First-principles data

At the PET-OMAD-S+D3(BJ) (machine-learned potential) level, BaZrAsPO8 [No. 8] (-0.8% biaxial strain in the (001) plane) shows an atomic volume of 14.8 Å³ per atom.
At the PET-OMat-S (machine-learned potential) level, Ni8Ga [I4/mmm] shows an atomic volume of 11.0 Å³ per atom.
According to GGA-PBEsol, ZnPd2Cu [Fm-3m] (-1.6% biaxial strain in the (110) plane) has an atomic volume of 13.0 Å³ per atom.
According to r²SCAN, Pb2Ge2STe3 [No. 160] (+2.4% biaxial strain in the (0001) plane) has an atomic volume of 30.3 Å³ per atom.
According to optPBE-vdW, Au2ZnSiSe2S2 [C2] (remark: doubtful: this method may have relaxed the cell to another structure than the given one) has an atomic volume of 23.7 Å³ per atom.
At the r²SCAN level, cassiterite (SnO2) (+2.4% uniaxial strain along [100]) shows an atomic volume of 12.2 Å³ per atom. In the lab, unstrained SnO2 (P42/mnm) shows a volume of 11.92 Å³/atom (diffraction).
At the MACE-MPA-0 (machine-learned potential) level, Zr2CuAs4 [P-4m2] (+1.5% biaxial strain in the (001) plane) shows an atomic volume of 18.6 Å³ per atom.
According to GGA-PBEsol, CdZn4S3Se2 [R3m] has an atomic volume of 21.4 Å³ per atom.
According to GGA-PBEsol, Cu3Sc2AlO6 [No. 12] has an atomic volume of 11.7 Å³ per atom.
At the rev-vdW-DF2 level, PtPdCuSn [No. 119] shows an atomic volume of 16.1 Å³ per atom.
According to PET-OMat-S (machine-learned potential), Al2Rh [No. 12] has an atomic volume of 14.8 Å³ per atom.
At the vdW-DF3-opt1 level, Mg3CdS3Se [No. 8] shows an atomic volume of 23.9 Å³ per atom.
At the GAM level, NaLi2Nb3O6 [No. 8] shows an atomic volume of 10.5 Å³ per atom.
At the r²SCAN level, Rb2Cu2HfS4 [No. 21] (-1.5% uniaxial strain along [001]) shows an atomic volume of 24.0 Å³ per atom.
At the PET-OMAD-S (machine-learned potential) level, SrSi2 [No. 164] shows an atomic volume of 22.6 Å³ per atom. Measurements on SrSi2 (P4332) find a volume of 23.04 Å³/atom (diffraction).
According to vdW-DF-cx, Rb2SeCl6 [Fm-3m] has an atomic volume of 27.7 Å³ per atom. Measurements on Rb2SeCl6 (Fm-3m) find a volume of 27.59 Å³/atom (diffraction).
According to vdW-DF3-opt2, LaScAs [No. 129] has an atomic volume of 24.2 Å³ per atom.
At the r²SCAN level, Ba2VO4 [I4/mmm] (+2% biaxial strain in the (100) plane) shows an atomic volume of 15.6 Å³ per atom.
At the r²SCAN level, Ra2ZrSnO6 [Fm-3m] (-1% biaxial strain in the (001) plane) shows an atomic volume of 14.7 Å³ per atom.
According to HSEsol, CaAg2Si2 [No. 139] has an atomic volume of 18.6 Å³ per atom.
At the r²SCAN level, TaMo3 [Immm] shows an atomic volume of 16.1 Å³ per atom.
According to GGA-PBEsol, Zr4AlC2As [No. 187] has an atomic volume of 16.5 Å³ per atom.
At the CHGNet 0.3.0 (machine-learned potential) level, CrGe2 [P6222] shows an atomic volume of 14.6 Å³ per atom.
According to r2SCAN+D3(BJ), ZrHf2S3Se3 [No. 156] has an atomic volume of 23.9 Å³ per atom.